formula & symmetry & system & method & remark & result & observed \\
\hline
orthorhombic MnW & Cmm2, no. 35 & (010) face, film thickness 4.2 Å & r²SCAN & - & magnetic moment 1.22 Bohr magnetons per atom & - \\
orthorhombic As₂GaIn₂Sb & Imm2, no. 44 & (010) face, film thickness 19.3 Å & LDA & - & calculated smallest valence-to-conduction band gap at the same k-point 0.252 eV & - \\
wurtzite GaP & P63mc & (11-20) surface, 7.7 Å film & PBEsol & - & calculated E_gap 1.66 eV & GaP (P63mc): band gap = 2.19 eV (nanostructure, film, 10 K, photoluminescence excitation) \\
orthorhombic NiSi₂Ti & Pmmn, no. 59 & - & PBEsol & - & unit cell dimension a 3.843 Å; b lattice parameter 5.588 Å; unit-cell parameter c 4.844 Å; mass density 5.194 g cm⁻³; average nearest-neighbor distance 2.370 Å; shortest interatomic contact 2.294 Å & - \\
hexagonal Co₃GeSi₂Ti₃ & P6̄2m, no. 189 & - & PET-OMat-S (machine-learned potential) & - & elastic modulus C44 110.6 GPa; Poisson's ratio (Hill) 0.283 & - \\
rhombohedral Cd₂SSe & R3m, no. 160 & (112̄0) face, film thickness 8.4 Å & HSE06@PBE & - & IP 6.43 eV & - \\
orthorhombic titanium orthosilicate & Cmmm, no. 65 & (010) face, film thickness 6.3 Å & rigid-ion Morse (force field) & - & specific surface energy 1.53 J/m^2 & - \\
theta-CuGa₂ & - & neutral gallium-site vacancy (VGa), 24-atom supercell, Ga-rich conditions & PBEsol & - & energy of formation 1.19 eV & - \\
tetragonal CsF₂Rb & P4/mmm, no. 123 & - & PET-MAD-S 1.6 (machine-learned potential) & - & E_mix (ref. RbF and CsF, both Fm3̄m) 19.49 meV/atom & - \\
2H-tungsten(IV) selenide & - & chlorine incorporated on the selenium sublattice (ClSe), (0001)-oriented, in-plane biaxial strain of +4.5%, 1 of 16 sites doped & PBE & doubtful: it includes the strain energy of another functional's geometry & substitution energy E_sub 1.15 eV & - \\
hexagonal CoCu & P6̄m2, no. 187 & (112̄0) face, film thickness 4.9 Å & PBE & doubtful: it includes the strain energy of another functional's geometry & specific surface energy 2.48 J/m^2 & - \\
orthorhombic ClFK₂ & Pma2, no. 28 & - & PET-MAD-S 1.6 (machine-learned potential) & - & Γ-point frequency of the computational cell's topmost phonon branch 229.7 1/cm & - \\